Calculated properties

Within DFT-PBEsol, LaSbFe2O6 (space group R32) is found to have an average volume per atom of 11.0 Å^3/atom. Within DFT-PBEsol, TaWMoP3 (space group P-6m2) (ordered P-6m2 structure with 14% unlike-atom pairs) is found to have a DOS within ~0.4 eV of EF of 0.406 states/eV per atom, an ω_max(Γ) of the simulation cell of 444.2 cm^-1 and a total-energy difference E − E(ordered P3m1) of -0.703 meV per atom. Within SevenNet-l3i5 (machine-learned potential), WSiC2 (space group Pm) (uniaxial strain ∥ [010]: +1%) is found to have a strain energy per atom of 0.871 meV per atom and a uniaxial normal stress (compression negative) of 2.339 GPa. wurtzite mercuric telluride was studied in DFT-PBEsol, where its average volume per atom equals 34.8 Å^3/atom. Measurements on HgTe (F-43m) find a volume of 33.85 Å³/atom (diffraction). Within DFT-r2SCAN, a 2D sheet of vanadium(IV) selenide (remark: doubtful) is found to have a WF of 5.14 eV. Within MS2, ruthenium monoaluminide (space group R-3m) is found to have a DOS within ~0.2 eV of EF of 0.650 states/eV per atom, a Fermi velocity averaged over the Fermi surface of 4.755 10⁵ m/s and an energy relative to the P213 phase of 125.0 meV per atom. Within DFT-PBE, PbCaFeTaO6 (space group F-43m) (3 GPa) is found to have a magnetization M of 0.10 μB per atom. CdZn3Te4 (space group Amm2) (+1.6% uniaxial strain along [001]) was studied in AM05, where its average volume per atom equals 29.7 Å^3/atom. Hf3PtS3Se5 (space group P3m1) was studied in LAK, where its harmonic mean of the directional hole effective masses equals 0.971 m0. B3Sb2As (space group Imm2) (+0.75% (001) biaxial strain) was studied in DFT (LDA), where its effective mass of electrons equals 0.29 m0. Within vdW-DF-C09, Ga2BiCl (space group P-6m2) is found to have a DOS within ~0.2 eV of EF of 0.300 states/eV per atom. A 2D sheet of HfSn2S6 was studied in SevenNet-0 (machine-learned potential), where its formation energy equals -0.79 eV per atom. HfNbCN (space group P4/mmm) (+1% (001) biaxial strain) was studied in DFT-PBEsol, where its DOS within ~0.2 eV of EF equals 0.351 states/eV per atom, its Fermi velocity averaged over the Fermi surface equals 8.027 10⁵ m/s, its strain energy per atom equals 4.889 meV per atom and its mean in-plane stress σ∥ (positive = tensile) equals 7.028 GPa. Sr2RuHfO6 (space group P4/mmm) was studied in DFT-PBE, where its magnetization M equals 0.20 μB per atom. Within DFT-PBEsol, FeCoPdNi (space group Pmmm) (uniaxial strain ∥ [010]: -1.5%) is found to have a DOS within ~0.2 eV of EF of 0.746 states/eV per atom, a spin polarisation of the electronic states near the Fermi level of -61.98 %, a highest spin moment of any atom of 2.903 μ_B, a strain energy per atom of 1.261 meV per atom and a uniaxial normal stress (compression negative) of -2.169 GPa. Within DFT-PBEsol, 312 MAX phase Ti3C2Ge (uniaxial strain ∥ [1-100]: -3%) is found to have an average volume per atom of 11.8 Å^3/atom.